First-principles data

At the DFT-PBEsol level, TaNbC2 (P4/mmm) shows a bulk modulus of 334 GPa.
According to PET-OMat-S (machine-learned potential), the (110) surface of B2 FeRh (Pm-3m) (12.6 Å film) has a surface energy of 1.9 J/m2.
According to DFT-r2SCAN, Sc2InN3 (Pmmm) (remark: doubtful: it includes the strain energy of another functional's geometry) has a formation energy of -1.4 eV/atom.
At the DFT-PBEsol level, AlFe (Pm-3m) shows a density of states within about 0.2 eV of the Fermi level of 1.082 states/eV per atom, a mean Fermi velocity of 3.207 10⁵ m/s, a spin polarisation near the Fermi level of -73.36 % and a largest spin moment on one atom of 0.686 μB. In experiments on it, the ordered moment is 0 μB (for Fe).
At the DFT-r2SCAN level, 4H-SiC (P6_3mc, hexagonal) shows a volume of 10 Å³/atom. Measurements on SiC (R3m) find a volume of 10.36 Å³/atom (diffraction).
At the optB88-vdW level, rhombohedral thallium gold phosphide TlAuP2 (R3m, rhombohedral) shows a density of states within about 0.4 eV of the Fermi level of 0.566 states/eV per atom.
According to DFT-PBE, tetragonal ordered CdSe0.8Te0.2 (I-4m2, tetragonal) has an electron effective mass of 0.05 m_e.
At the WC level, the (110) facet of tetragonal intermetallic Ni2ZnGa (P4/mmm, tetragonal) (10.1 Å thick film) shows a density of states within about 0.2 eV of the Fermi level of 0.564 states/eV per atom.